DFT results

Calculations on ScNbO4 (scandium orthoniobate) [P-4m2] (pressurized to 6 GPa) with GW (G0W0@PBE) yield a theoretical smallest direct gap of 3.182 eV. Experimentally, ScNbO4 (monoclinic wolframite-type, P2/c) at ambient pressure has a band gap of 4.8 eV (powder, UV-vis diffuse reflectance).
Calculations on GaAl3N4 [P3m1] (+1.6% uniaxial strain along [0001]) with HSE06@PBE yield a theoretical smallest direct gap of 4.534 eV. Experiment gives GaAl3N4 (alloy, P63mc) a band gap of 5.2 eV (film, doped, 295 K, photoluminescence).
With LAK, we obtain for LiScF4 (lithium scandium tetrafluoride) [R-3m] (sheared by +3% between the [0001] and [1-100] axes) (remark: doubtful) a hole mass (harmonic mean over directions) of 2.462 m_e.
With DFT (PBE), we obtain for ordered Na0.5Li0.5Te [P6_3/mmc] a lattice constant a of 4.793 Å, a lattice constant c of 11.95 Å, a density of 3.982 g/cm³ and a mean distance to the nearest neighbour of 2.979 Å.
Calculations on VOF3 (vanadium trifluoride oxide) [P2_1/c] (under biaxial strain of -1.5% in the (010) plane) with PET-OMat-S+D3(BJ) (machine-learned potential) yield a volume of 13.6 Å³ per atom. When unstrained VOF3 (P21/c) is measured, the volume is 13.02 Å³/atom (183 K, diffraction).
With r2SCAN meta-GGA, we obtain for CuRuNb2 [P4/mmm] (-3% uniaxial deformation along [001]) a volume of 15.4 Å³ per atom.
With SevenNet-l3i5 (machine-learned potential), we obtain for Zn5CdO6 [P3m1] a volume of 13.1 Å³ per atom.
Calculations on ordered PtRuGe0.5Si1.5 [Pm] (under biaxial strain of -1.5% in the (001) plane) with r2SCAN meta-GGA yield an energy relative to the unstrained cell of 7.035 meV/atom and a mean in-plane stress, positive in tension of -5.237 GPa.
With HSE03, we obtain for InBiSb2Se6 [R3m] (pressurized to 2 GPa) (remark: doubtful: the step to a band edge, which was taken from another method's bands, may not hold here) a theoretical smallest direct gap of 0.240 eV.
With DFT (PBE), we obtain for ZrHf2C2N [P3m1] (+2.4% (0001) biaxial strain, out-of-plane dimension fixed) a density of states within about 0.2 eV of the Fermi level of 0.177 states/eV per atom, an energy relative to the unstrained cell of 25.54 meV/atom and a mean in-plane stress, positive in tension of 13.12 GPa.
With r2SCAN meta-GGA, we obtain for NiCsSiO4 [P31c] a largest spin moment on one atom of 2.000 μB.
With GFN1-xTB (tight binding), we obtain for wurtzite aluminum monophosphide [P6_3mc] (+2% uniaxial deformation along [1-100]) an energy relative to the unstrained cell of 2.661 meV/atom and a uniaxial stress, positive in tension of 1.978 GPa.
Calculations on PtRu4 [I4/mmm] with WC yield a volume of 13.9 Å³ per atom.
With PET-OMat-S (machine-learned potential), we obtain for 8H-SiC [P63mc] (+3% biaxial strain in the (10-10) plane) a volume of 11.0 Å³ per atom. As measured, unstrained SiC (8-layer polytype, P63mc) has a volume of 10.34 Å³/atom (diffraction).
Calculations on TiHf4CN4 [R3m] (+1.5% uniaxial deformation along [11-20]) with DFT (PBE) yield a volume of 11.5 Å³ per atom.
With DFT (PBE), we obtain for SnGeSiS6 [Cc] (under biaxial strain of -2% in the (001) plane) an energy relative to the unstrained cell of 2.432 meV/atom and a mean in-plane stress, positive in tension of -0.688 GPa.
Calculations on Cd3B2Pb3C2 [P-6m2] (pressurized to 4 GPa) with PET-OMAD-S (machine-learned potential) yield a volume of 18.2 Å³ per atom.
Calculations on CdZnS2 [P3m1] (P3m1 order with 12% unlike pairs) with Stillinger-Weber (force field) yield a volume of 22.1 Å³ per atom.
Calculations on Co3RhFe4 [P4/mmm] with DFT (PBEsol) yield an elastic constant C13 of 191.0 GPa, an elastic constant C33 of 281.9 GPa, an elastic constant C44 of 139.4 GPa and a largest spin moment on one atom of 2.824 μB.
With DFT (PBE), we obtain for CoMnOS [Cm] (+2% uniaxial deformation along [010]) a lattice constant a of 5.942 Å, a lattice constant b of 3.359 Å, a lattice constant c of 5.578 Å, a density of 4.862 g/cm³, a mean distance to the nearest neighbour of 2.006 Å and a shortest distance from Mn to its first shell of neighbours of 1.998 Å.
With MACE-MPA-0 (machine-learned potential), we obtain for ordered Cd0.25Hg0.25Zn0.5Se [P3m1] (under biaxial strain of +1% in the (11-20) plane) a volume of 27.3 Å³ per atom.
Calculations on MoZrGeSi3 [Amm2] (at the lattice parameters of WMoGeSi3) with DFT (PBEsol) yield a density of states within about 0.2 eV of the Fermi level of 0.379 states/eV per atom.
Calculations on NiRu3Si4 [Pm] with DFT (PBEsol) yield a lattice constant a of 5.630 Å, a lattice constant b of 2.953 Å, a lattice constant c of 6.237 Å, a density of 7.595 g/cm³, a mean distance to the nearest neighbour of 2.382 Å and a β of the conventional cell of 90.04 °.
Calculations on a sheet of Bi2Te3 (dibismuth tritelluride) with r2SCAN meta-GGA yield an electron affinity of 4.42 eV.
With r2SCAN+rVV10, we obtain for AlTh [Cmcm] (+3.6% uniaxial deformation along [100]) a theoretical band gap of 0.00 eV.
With mBJ, we obtain for ordered Mg0.5Zn0.5O [R-3m] (under biaxial strain of -1% in the (0001) plane) a hole mass (harmonic mean over directions) of 1.481 m_e.
Calculations on YF3 (yttrium(III) fluoride) [Fm-3m] (at the lattice parameters of BiF3) with HSE06@PBE yield a theoretical band gap of 7.85 eV.
With r2SCAN meta-GGA, we obtain for a sheet of GeSb2Te4 (GST-124) an electron affinity of 4.20 eV.
Calculations on Pd2HfTe4Se2 [P3m1] (under biaxial strain of +1.6% in the (0001) plane) with LDA (VWN) yield a density of states within about 0.2 eV of the Fermi level of 0.475 states/eV per atom.
Calculations on Hf2NO [R-3m] with SevenNet-0 (machine-learned potential) yield a formation energy of -2.03 eV per atom.
Calculations on YGe2SbTe5 [P3m1] with rev-vdW-DF2 yield a hole mass (harmonic mean over directions) of 0.152 m_e.
Calculations on NiFe5 [Cmmm] (-1% uniaxial deformation along [100]) with DFT (PBEsol) yield a volume of 10.8 Å³ per atom.